Simulation summary

When trigonal Ga₃Al₃N₄Sb₂ in P3m1, #156 is calculated with rev-vdW-DF2, the atomic volume is 15.7 Å³ per atom. When trigonal Cd₂SeTe in P3m1, #156 ((0001) in-plane biaxial strain of +3%) is calculated with bond-order (force field), the atomic volume is 31.8 Å³ per atom. When Zn4S3Se in P3m1 (+1% biaxial strain in the (0001) plane) is calculated with PET-OMat-S (machine-learned potential), the atomic volume is 21.3 Å³ per atom. We ran DFT-PBEsol on Ti4C3N in R-3m and found that its atomic volume is 9.8 Å³ per atom. We ran PBE+D3(BJ) on NbMo3S8 in Pmm2 and found that its atomic volume is 17.5 Å³ per atom. When orthorhombic Ba₃ZrTi₂O₉ in Pmm2, #25 (uniaxial [001] strain of +1%) is calculated with rigid-ion Morse (force field) (remark: doubtful), the atomic volume is 13.6 Å³ per atom. As measured, NiSi2 (Fm-3m) has a volume of 13.17 Å³/atom (diffraction). We ran DFT-PBE on fluorite-type NiSi₂ and found that its atomic volume is 13.5 Å³ per atom. When trigonal ZrS₂ in P3̄m1, #164 is calculated with DFT (LDA), the atomic volume is 20.7 Å³ per atom.